α-PbO (P4/nmm), -0.5% biaxial strain in the (001) plane by rev-vdW-DF2 => cell length a 4.012 Å, c 5.080 Å, mass density 9.063 g/cm^3, mean nearest-neighbour distance 2.337 Å, distance from oxygen to the closest atom in its first coordination shell 2.337 Å, longest O–X distance (X = first-shell neighbor) 2.337 Å [experiment: unstrained PbO (PbO type, P4/nmm): a = 3.97, c = 5 Å; unstrained PbO (red, P4/nmm): density = 9350 kg/m³ (298 K)]
tetragonal CoNi2GeAl2 (P4mm) by PBE => cell length a 2.907 Å, c 8.672 Å, mass density 6.864 g/cm^3, mean nearest-neighbour distance 2.498 Å, distance from nickel to the closest atom in its first coordination shell 2.505 Å, longest Ni–X distance (X = first-shell neighbor) 2.916 Å
orthorhombic CoMn2BiO6 (Cmc21) by PBE+U => cell length a 8.073 Å, unit-cell edge length b 10.98 Å, c 5.710 Å
monoclinic ordered CdTe0.5Se0.5 (Cm), uniaxially strained by +3% along [010] by r²SCAN => cell length a 16.45 Å, unit-cell edge length b 4.636 Å, c 7.631 Å, mass density 5.557 g/cm^3, mean nearest-neighbour distance 2.716 Å, distance from cadmium to the closest atom in its first coordination shell 2.660 Å
monoclinic Cu5YBa2S6 (C2/m) by PBE => cell length a 13.87 Å, unit-cell edge length b 4.050 Å, c 10.26 Å, mass density 5.037 g/cm^3, mean nearest-neighbour distance 2.450 Å, lattice parameter β (conventional cell) 91.91 deg
InGaSTe (Pm), +0.8% biaxial strain in the (001) plane by PBE => cell length a 6.159 Å, unit-cell edge length b 4.126 Å, c 9.863 Å, mass density 4.562 g/cm^3, mean nearest-neighbour distance 2.554 Å, distance from gallium to the closest atom in its first coordination shell 2.387 Å
monoclinic PdHfSe4 (P2/m) by rev-vdW-DF2 => cell length a 5.879 Å, unit-cell edge length b 3.752 Å, c 6.170 Å, mass density 7.334 g/cm^3, mean nearest-neighbour distance 2.588 Å, lattice parameter β (conventional cell) 91.52 deg
β-quartz SiO2, under biaxial strain of +1.5% in the (0001) plane by PBE => cell length a 5.184 Å, c 5.487 Å, mass density 2.344 g/cm^3, mean nearest-neighbour distance 1.627 Å, distance from oxygen to the closest atom in its first coordination shell 1.627 Å, longest O–X distance (X = first-shell neighbor) 1.627 Å [experiment: unstrained SiO2 (high quartz (hexagonal), P6222): a = 5.01, c = 5.47 Å (high-temperature form); unstrained SiO2 (β-quartz, P6222): density = 2.53 g/cm³ (high-temperature form)]
tetragonal Cr2LaSr2O7 (I4mm) by PBE+U => cell length a 3.881 Å, c 20.52 Å
rhombohedral Ta2NbTi2C5 (R3m), under biaxial strain of -0.5% in the (0001) plane by PBE => cell length a 3.118 Å, c 38.39 Å, mass density 9.411 g/cm^3, mean nearest-neighbour distance 2.202 Å, distance from carbon to the closest atom in its first coordination shell 2.177 Å, longest C–X distance (X = first-shell neighbor) 2.233 Å
γ-In2S3 (P-3m1), +2% biaxial strain in the (0001) plane by PBE+D3(BJ) => cell length a 3.884 Å, c 8.804 Å, mass density 4.704 g/cm^3, mean nearest-neighbour distance 2.601 Å, distance from sulfur to the closest atom in its first coordination shell 2.538 Å, longest S–X distance (X = first-shell neighbor) 2.854 Å [experiment: unstrained In2S3 (γ, P-3m1): a = 3.8, c = 9.04 Å (high-temperature modification); unstrained In2S3 (γ, layered, P-3m1): density = 4.75 g/cm³ (stabilised with As)]
tetragonal TaYO4 (P-4m2) by PBE => cell length a 3.584 Å, c 5.434 Å, mass density 7.940 g/cm^3, mean nearest-neighbour distance 2.100 Å [experiment: TaYO4 (phase not stated): density = 7.5 g/cm³ (Nb-activated phosphor)]
spinel Co2SiO4, at 4 gigapascals by PBE => cell length a 8.105 Å, mass density 5.238 g/cm^3, mean nearest-neighbour distance 1.778 Å, distance from silicon to the closest atom in its first coordination shell 1.655 Å, longest Si–X distance (X = first-shell neighbor) 1.655 Å, volume strain εV -1.899 % [experiment: Co2SiO4 (spinel, Fd-3m) at ambient pressure: density = 5.17 g/cm³; Co2SiO4 (γ (spinel), Fd-3m) at ambient pressure: a = 8.138 Å (300 K, X-ray diffraction)]
orthorhombic Zr2HfSiO8 (Cmm2) by PBE => cell length a 6.657 Å, unit-cell edge length b 6.684 Å, c 6.269 Å, mass density 6.155 g/cm^3, mean nearest-neighbour distance 1.939 Å
tetragonal Gd2O2Te (I4/mmm) by PBE => cell length a 3.980 Å, c 12.68 Å, mass density 7.841 g/cm^3, mean nearest-neighbour distance 2.525 Å [experiment: a = 3.962, c = 12.532 Å (X-ray diffraction)]
EuTi4O9 (Pmmn) by PBE+U => cell length a 3.839 Å, unit-cell edge length b 14.72 Å, c 6.618 Å